Simulation summary

At the r2SCAN level, LiLaTc2O6 [R3] shows a density of 6.22 g/cm³ and a cohesive energy of 5.79 eV/atom. At the r²SCAN+rVV10 level, LiZn2ScS4 [P3m1] shows an energy of formation of -1.48 eV per atom. According to r2SCAN, KCo4O8 [I4/m] has a theoretical band gap of 0.00 eV. According to r²SCAN+rVV10, Si3PCl [C2/m] has a bulk modulus of 35 GPa. According to r²SCAN+rVV10, Ba2Hg6Sc3CrRu4O24 [R-3] has a lead of the lowest order, collinear or not, over parallel spins of 92 meV per magnetic atom. At the r²SCAN+U+rVV10 level, CuB2O4 [Pbam] shows a theoretical band gap of 2.43 eV. Measurements on CuB2O4 (I-42d) find an optical gap of 4.0 eV (roughly, the edge of charge-transfer absorption, at an unstated temperature). At the r2SCAN level, Cu2IrO4 [P21] shows a density of 8.82 g/cm³, an energy above competing phases of 68 meV/atom, a cohesive energy of 4.53 eV/atom and a states at Fermi level of 0.21 per eV per atom. According to r2SCAN, CrTa5N3 [Cm] has a largest atomic moment of 2.07 μB, a magnetisation of 0.00 T, a size of the spin polarisation at Fermi level of 0.00 % and a lead of parallel spins over the best other order of -16 meV per magnetic atom. According to r²SCAN+D4, TiAg2 [P-3m1] has an energy of formation of 0.12 eV per atom. At the r2SCAN level, ScTi3N5 [P-1] shows a density of 4.35 g/cm³, an energy above competing phases of 80 meV/atom and a cohesive energy of 6.40 eV/atom. According to r2SCAN, ordered Mg0.25Zn0.75Ni [I4/mmm] has a density of 7.91 g/cm³, an energy above competing phases of 29 meV/atom, a cohesive energy of 3.30 eV/atom and a states at Fermi level of 0.29 per eV per atom. According to r²SCAN+rVV10, YC [C2/m] (remark: the magnetic order is undecided) has a net moment of 0.03 μB per atom. According to r2SCAN, GdIn3O6 [R3] (remark: the magnetic order is undecided) has a largest atomic moment of 6.84 μB, a magnetisation of 0.61 T and a lead of parallel spins over the best other order of 0.0 meV per magnetic atom. At the r²SCAN+rVV10 level, CsNdHgPo3 [Cmcm] shows an energy of formation of -1.00 eV per atom. According to r2SCAN, SrCu3O3 [I-4m2] has a net moment of 0.00 μB per atom. At the r2SCAN level, LuHfCo4 [F-43m] shows a volume of 14.1 Å³ per atom. At the r²SCAN+U level, CrV2O6 [P2_1] shows a density of 4.64 g/cm³ and an energy above competing phases of 26 meV/atom. At the r2SCAN level, Mn3Ni14Be8Si3 [P4/nmm] shows a bulk modulus of 189 GPa. According to r2SCAN, TaW [Fd-3m] has a density of 18.07 g/cm³, an energy above competing phases of 39 meV/atom, a cohesive energy of 8.03 eV/atom and a states at Fermi level of 0.73 per eV per atom. At the r2SCAN level, a (110)-oriented surface of SmCoSi2 [Cmcm] (NSP calculation) shows a surface energy of 1.61 J/m². According to r²SCAN+rVV10, MgZrSnO4 [Pnma] has an energy of formation of -2.78 eV per atom. At the r²SCAN+U level, MnVO4 [C2/c] shows a bulk modulus of 75 GPa. At the r²SCAN+U level, Lu3Cu8O16 [P-4] shows a volume of 10.8 Å³ per atom. According to r2SCAN, a (111)-oriented surface of CeNi2 [Fd-3m] (NSP calculation) has a surface energy of 1.53 J/m². At the r²SCAN+rVV10 level, YZnAsO [R-3m] shows an energy of formation of -2.05 eV per atom. At the HSE06 level, La2CuTi2O8 [Pc] shows a largest atomic moment of 0.69 μB, a magnetisation of 0.00 T and a lead of parallel spins over the best other order of -151 meV per magnetic atom. At the r²SCAN+rVV10 level, InAlSn3N4 [R3m] shows an energy of formation of -0.30 eV per atom. At the r²SCAN+U level, SrNi2(PO4)2 [R-3] shows a bulk modulus of 83 GPa. According to r2SCAN, V5Os3B12 [P-6m2] has a net moment of 0.00 μB per atom. According to PBEsol, a (210)-oriented surface of V6InSn [Pm-3] has a work function of 4.32 eV. At the r²SCAN+U level, PdF2-type CoF2 shows a density of 4.99 g/cm³ and an energy above competing phases of 25 meV/atom. Experimentally, CoF2 (P42/mnm) has a density of 4.46 g/cm³ (298 K). At the HSE06 level, Er2MoO5 [C2/m] (remark: 4f levels left out) shows a theoretical least direct gap of 1.29 eV.